Calculated properties

Task: estimate the r2SCAN meta-GGA result for NbPt2 in Cmcm.
Answer: cell volume per atom 16.2 Å3/atom
Experiment gives NbPt2 (Immm) a volume of 15.60 Å³/atom (diffraction).